Simulation summary

WRe2C2 (P63/mmc) | r²SCAN | atomic volume 11 Å3/atom
Cs1 Cu1 S1 Se2 Zr1 (Cmcm) | r²SCAN | atomic volume 26 Å3/atom
Cd7 Te8 Zn1 (F-43m) | r²SCAN+rVV10 | atomic volume 34 Å3/atom
Cu2MgAl3PS5 (P-4m2) | r²SCAN | atomic volume 19 Å3/atom
C6 Sn4 Ta4 Ti5 (P3m1) | GGA-PBEsol | atomic volume 14 Å3/atom
Ag1 Al1 Be1 Mg1 Te4 (I-4) | r²SCAN+rVV10 | atomic volume 29 Å3/atom
SrLaMg2O3F3 (Pmc21) | HSE | atomic volume 13 Å3/atom
Ag1 Mg6 S8 Sc1 (Fm-3m) | HSE | atomic volume 18 Å3/atom
Br1 Ni2 Pr2 (P6_3/mmc) | r²SCAN+rVV10 | atomic volume 23 Å3/atom
Au1 Ir1 Pt6 Si4 (P-43m) | r²SCAN | atomic volume 16 Å3/atom
N4 Si2 Ti1 (P-3m1) | HSE | atomic volume 11 Å3/atom
La4 Pb8 S22 V5 (P-1) | r²SCAN+rVV10 | atomic volume 23 Å3/atom
Br1 C4 Sc4 V1 (R-3m) | r²SCAN | atomic volume 13 Å3/atom
NiWN2 (P63/mmc) | r²SCAN | atomic volume 10 Å3/atom
marcasite FeTe2 (Pnnm) | r²SCAN | atomic volume 21 Å3/atom; vs measured: volume = 21.44 Å³/atom (diffraction)
La3 N1 Sb1 (Pm-3m) | r²SCAN | atomic volume 26 Å3/atom